{"formula": "CsCl-type FeSi", "case": "at 9 GPa", "xc": "r²SCAN", "cell parameter a [Å]": 2.700, "mass density [g/cm^3]": 7.078, "mean nearest-neighbour (NN) spacing [Å]": 2.339, "min. Fe–1NN distance [Å]": 2.339, "longest Fe bond length in the first coordination shell [Å]": 2.339, "relative volume change [%]": -3.058, "experiment": "FeSi (Pm-3m): a = 2.77 Å (film, X-ray diffraction); FeSi (cubic, P213) at ambient pressure: density 6.1 g/cm³ (298 K)"}
{"formula": "orthorhombic ordered YSc₀.₅In₀.₅N₂", "sg": "Cmmm", "case": "-2% uniaxial strain along [010]", "xc": "r²SCAN", "cell parameter a [Å]": 6.745, "unit-cell edge length b [Å]": 9.339, "unit-cell edge length c [Å]": 3.389, "mass density [g/cm^3]": 6.124, "mean nearest-neighbour (NN) spacing [Å]": 2.318, "min. In–1NN distance [Å]": 2.405}
{"formula": "Ag2CdSiSSe3", "sg": "Cm", "case": "-1% biaxial strain in the (001) plane", "xc": "HSE06", "cell parameter a [Å]": 8.025, "unit-cell edge length b [Å]": 8.130, "unit-cell edge length c [Å]": 7.266, "mass density [g/cm^3]": 5.226, "mean nearest-neighbour (NN) spacing [Å]": 2.351, "min. Ag–1NN distance [Å]": 2.542}
{"formula": "monoclinic Ge3 Se2 Sn3 Te4", "sg": "Cm", "xc": "PBEsol", "cell parameter a [Å]": 21.91, "unit-cell edge length b [Å]": 4.220, "unit-cell edge length c [Å]": 7.453, "mass density [g/cm^3]": 6.335, "mean nearest-neighbour (NN) spacing [Å]": 2.870, "conventional unit cell angle β [deg]": 109.1}
{"formula": "orthorhombic Bi1 Cs1 Li4 Rb1 Sb1", "sg": "Pmm2", "case": "at 8 GPa", "xc": "HSE06", "cell parameter a [Å]": 4.517, "unit-cell edge length b [Å]": 6.898, "unit-cell edge length c [Å]": 6.107, "mass density [g/cm^3]": 5.033, "mean nearest-neighbour (NN) spacing [Å]": 2.800, "min. Rb–1NN distance [Å]": 3.246}
{"formula": "cubic Hf₃N₄", "sg": "I-43d", "xc": "r²SCAN", "cell parameter a [Å]": 6.708, "mass density [g/cm^3]": 13.02, "mean nearest-neighbour (NN) spacing [Å]": 2.194, "min. Hf–1NN distance [Å]": 2.194, "longest Hf bond length in the first coordination shell [Å]": 2.462, "experiment": "a = 6.702 Å (powder), density 13.06 g/cm³ (cubic (c-Hf3N4))"}
{"formula": "orthorhombic Au1 La1 S1 Sr1 Te2", "sg": "Cmcm", "case": "-0.8% biaxial strain in the (001) plane", "xc": "r²SCAN", "cell parameter a [Å]": 4.380, "unit-cell edge length b [Å]": 14.54, "unit-cell edge length c [Å]": 10.97, "mass density [g/cm^3]": 6.756, "mean nearest-neighbour (NN) spacing [Å]": 2.799, "min. Au–1NN distance [Å]": 2.627}
{"formula": "monoclinic Hf1 Rh1", "sg": "P2₁/m", "xc": "PBEsol", "cell parameter a [Å]": 3.119, "unit-cell edge length b [Å]": 4.434, "unit-cell edge length c [Å]": 5.166, "mass density [g/cm^3]": 13.57, "mean nearest-neighbour (NN) spacing [Å]": 2.651, "mean separation ⟨d⟩ between hafnium and its 12 closest neighbors [Å]": 2.987}
{"formula": "rhombohedral As1 Cd1 Ga1 S1", "sg": "R3m", "case": "-1% biaxial strain in the (0001) plane", "xc": "r²SCAN", "cell parameter a [Å]": 4.010, "unit-cell edge length c [Å]": 20.34, "mass density [g/cm^3]": 5.084, "mean nearest-neighbour (NN) spacing [Å]": 2.411, "min. As–1NN distance [Å]": 2.444, "longest As bond length in the first coordination shell [Å]": 2.605}
{"formula": "chalcopyrite AgAlS₂", "sg": "I-42d", "xc": "r²SCAN", "cell parameter a [Å]": 5.730, "unit-cell edge length c [Å]": 10.35, "mass density [g/cm^3]": 3.891, "mean nearest-neighbour (NN) spacing [Å]": 2.336, "experiment": "a = 5.707, c = 10.28 Å (chalcopyrite, 298 K), density 3.94 g/cm³ (chalcopyrite)"}
{"formula": "tetragonal ordered In₀.₅Al₀.₅P", "sg": "P-4m2", "case": "at 1 GPa", "xc": "HSE06", "cell parameter a [Å]": 4.000, "unit-cell edge length c [Å]": 11.34, "mass density [g/cm^3]": 3.730, "mean nearest-neighbour (NN) spacing [Å]": 2.432, "min. In–1NN distance [Å]": 2.516, "longest In bond length in the first coordination shell [Å]": 2.525}
{"formula": "MoPt", "sg": "Pmma", "case": "-0.8% biaxial strain in the (010) plane", "xc": "r²SCAN", "cell parameter a [Å]": 4.440, "unit-cell edge length b [Å]": 2.742, "unit-cell edge length c [Å]": 4.915, "mass density [g/cm^3]": 16.15, "mean nearest-neighbour (NN) spacing [Å]": 2.739, "min. Pt–1NN distance [Å]": 2.742, "experiment": "MoPt (Pmma): a = 4.475, b = 2.729, c = 4.914 Å (on the paper's own axes); unstrained MoPt (phase not stated): density 15.7 g/cm³ (approximate)"}
{"formula": "monoclinic ordered ZnSe₀.₆S₀.₂Te₀.₂", "sg": "Cm", "xc": "r²SCAN", "cell parameter a [Å]": 20.95, "unit-cell edge length b [Å]": 4.035, "unit-cell edge length c [Å]": 5.686, "mass density [g/cm^3]": 5.192, "mean nearest-neighbour (NN) spacing [Å]": 2.426, "conventional unit cell angle β [deg]": 105.7}
{"formula": "tetragonal Ba3 S7 Ti2", "sg": "I4/mmm", "case": "at 1 GPa", "xc": "PBEsol", "cell parameter a [Å]": 4.709, "unit-cell edge length c [Å]": 24.84, "mass density [g/cm^3]": 4.413, "mean nearest-neighbour (NN) spacing [Å]": 2.571, "min. Ba–1NN distance [Å]": 3.067, "longest Ba bond length in the first coordination shell [Å]": 3.349}
{"formula": "trigonal ordered In₀.₂₅Ga₀.₇₅Te₀.₇₅Se₀.₂₅", "sg": "P3m1", "case": "+1.5% biaxial strain in the (0001) plane", "xc": "r²SCAN+D3(BJ)", "cell parameter a [Å]": 4.120, "unit-cell edge length c [Å]": 16.83, "mass density [g/cm^3]": 5.274, "mean nearest-neighbour (NN) spacing [Å]": 2.599, "min. Se–1NN distance [Å]": 2.667, "longest Se bond length in the first coordination shell [Å]": 2.667}
{"formula": "rhombohedral F6 Ge4 S1", "sg": "R3", "xc": "r²SCAN+D3(BJ)", "cell parameter a [Å]": 8.387, "unit-cell edge length c [Å]": 9.642, "mass density [g/cm^3]": 3.703, "mean nearest-neighbour (NN) spacing [Å]": 1.922, "min. Ge–1NN distance [Å]": 1.817, "longest Ge bond length in the first coordination shell [Å]": 2.018}
{"formula": "tetragonal Sc1 Si1 V1", "sg": "P4/nmm", "xc": "r²SCAN", "cell parameter a [Å]": 3.721, "unit-cell edge length c [Å]": 7.180, "mass density [g/cm^3]": 4.142, "mean nearest-neighbour (NN) spacing [Å]": 2.610, "mean separation ⟨d⟩ between vanadium and its 8 closest neighbors [Å]": 2.587}
{"formula": "orthorhombic Cl1 Sb1 Se1", "sg": "Cmc2₁", "xc": "r²SCAN+D3(BJ)", "cell parameter a [Å]": 3.982, "unit-cell edge length b [Å]": 6.894, "unit-cell edge length c [Å]": 12.28, "mass density [g/cm^3]": 4.656, "mean nearest-neighbour (NN) spacing [Å]": 2.805, "mean separation ⟨d⟩ between chlorine and its 3 closest neighbors [Å]": 2.883}
{"formula": "cubic ZrN", "xc": "r²SCAN", "cell parameter a [Å]": 4.586, "mass density [g/cm^3]": 7.246, "mean nearest-neighbour (NN) spacing [Å]": 2.293, "min. Zr–1NN distance [Å]": 2.293, "longest Zr bond length in the first coordination shell [Å]": 2.293, "experiment": "a = 4.61 Å (rock salt), density 7.3 g/cm³ (cubic, 293 K)"}
{"formula": "trigonal In1 Se3 Sn1", "sg": "P-31m", "xc": "r²SCAN+D3(BJ)", "cell parameter a [Å]": 6.791, "unit-cell edge length c [Å]": 6.964, "mass density [g/cm^3]": 5.618, "mean nearest-neighbour (NN) spacing [Å]": 2.599}
{"formula": "BaSrAu4Ag2Zn4", "sg": "C2/m", "case": "at 3 GPa", "xc": "r²SCAN", "cell parameter a [Å]": 16.20, "unit-cell edge length b [Å]": 4.471, "unit-cell edge length c [Å]": 7.736, "mass density [g/cm^3]": 10.05, "mean nearest-neighbour (NN) spacing [Å]": 2.743, "min. Au–1NN distance [Å]": 2.573}
{"formula": "orthorhombic ordered Ga₁.₅Al₀.₅NP", "sg": "Amm2", "xc": "r²SCAN", "cell parameter a [Å]": 3.508, "unit-cell edge length b [Å]": 7.062, "unit-cell edge length c [Å]": 9.872, "mass density [g/cm^3]": 4.429, "mean nearest-neighbour (NN) spacing [Å]": 2.079, "mean separation ⟨d⟩ between gallium and its 4 closest neighbors [Å]": 2.164}
{"formula": "HfNb2Te6", "sg": "P-31m", "xc": "r²SCAN+D3(BJ)", "cell parameter a [Å]": 6.518, "unit-cell edge length c [Å]": 6.810, "mass density [g/cm^3]": 7.488, "mean nearest-neighbour (NN) spacing [Å]": 2.816}
{"formula": "monoclinic Mo1 S4 Sn1", "sg": "Cm", "case": "+1.5% biaxial strain in the (100) plane", "xc": "rVV10", "cell parameter a [Å]": 11.67, "unit-cell edge length b [Å]": 3.494, "unit-cell edge length c [Å]": 6.519, "mass density [g/cm^3]": 4.346, "mean nearest-neighbour (NN) spacing [Å]": 2.470, "min. Mo–1NN distance [Å]": 2.364}
{"formula": "tetragonal B1 Ni1", "sg": "I4₁/amd", "xc": "r²SCAN", "cell parameter a [Å]": 2.938, "unit-cell edge length c [Å]": 14.66, "mass density [g/cm^3]": 7.295, "mean nearest-neighbour (NN) spacing [Å]": 1.931, "experiment": "B1 Ni1 (orthorhombic, Cmcm): density 7.17 g/cm³ (theoretical density from lattice)"}
{"formula": "orthorhombic Ba1 F4 Mg1", "sg": "Cmcm", "xc": "r²SCAN", "cell parameter a [Å]": 4.154, "unit-cell edge length b [Å]": 14.27, "unit-cell edge length c [Å]": 5.750, "mass density [g/cm^3]": 4.631, "mean nearest-neighbour (NN) spacing [Å]": 2.076, "experiment": "Ba1 F4 Mg1 (orthorhombic, Cmc21): density 4.539 g/cm³ (293 K, X-ray density)"}
{"formula": "monoclinic ordered Hf₀.₂₅Zr₀.₅Ti₀.₂₅O₂", "sg": "Pm", "xc": "r²SCAN", "cell parameter a [Å]": 6.357, "unit-cell edge length b [Å]": 3.959, "unit-cell edge length c [Å]": 9.488, "mass density [g/cm^3]": 3.733, "mean nearest-neighbour (NN) spacing [Å]": 1.936, "conventional unit cell angle β [deg]": 90.07}
{"formula": "tetragonal Ge1 Hf2", "sg": "I4/mcm", "case": "+0.5% uniaxial strain along [110]", "xc": "r²SCAN", "cell parameter a [Å]": 6.619, "unit-cell edge length c [Å]": 5.272, "mass density [g/cm^3]": 12.36, "mean nearest-neighbour (NN) spacing [Å]": 2.765, "min. Hf–1NN distance [Å]": 2.825, "longest Hf bond length in the first coordination shell [Å]": 3.552, "experiment": "unstrained Ge1 Hf2 (I4/mcm): a = 6.595 Å (polycrystal, powder X-ray diffraction)"}
{"formula": "NiAs-type MgO", "sg": "P63/mmc", "xc": "r²SCAN", "cell parameter a [Å]": 2.918, "unit-cell edge length c [Å]": 5.166, "mass density [g/cm^3]": 3.514, "mean nearest-neighbour (NN) spacing [Å]": 2.123, "mean separation ⟨d⟩ between magnesium and its 6 closest neighbors [Å]": 2.123, "experiment": "MgO (Fm-3m): density 3.58 g/cm³ (Irtran 5)"}
{"formula": "monoclinic Ca5 Nb1 O6", "sg": "C2/m", "case": "+1.2% uniaxial strain along [100]", "xc": "PBEsol", "cell parameter a [Å]": 5.792, "unit-cell edge length b [Å]": 9.879, "unit-cell edge length c [Å]": 5.704, "mass density [g/cm^3]": 4.207, "mean nearest-neighbour (NN) spacing [Å]": 2.274, "min. Ca–1NN distance [Å]": 2.325}
{"formula": "cubic Ni5 Sc1", "sg": "F-43m", "xc": "r²SCAN", "cell parameter a [Å]": 6.611, "mass density [g/cm^3]": 7.780, "mean nearest-neighbour (NN) spacing [Å]": 2.459, "min. Sc–1NN distance [Å]": 2.743, "longest Sc bond length in the first coordination shell [Å]": 2.863}
{"formula": "orthorhombic Si2 Zr1", "sg": "Cmcm", "case": "-1% biaxial strain in the (001) plane", "xc": "r²SCAN", "cell parameter a [Å]": 3.651, "unit-cell edge length b [Å]": 14.71, "unit-cell edge length c [Å]": 3.686, "mass density [g/cm^3]": 4.943, "mean nearest-neighbour (NN) spacing [Å]": 2.566, "min. Zr–1NN distance [Å]": 2.712, "experiment": "Si2 Zr1 (Cmcm): a = 3.697, b = 14.74, c = 3.666 Å (powder, Debye-Scherrer X-ray diffraction, on the paper's own axes); unstrained Si2 Zr1 (orthorhombic, Cmcm): density 4880 kg/m³"}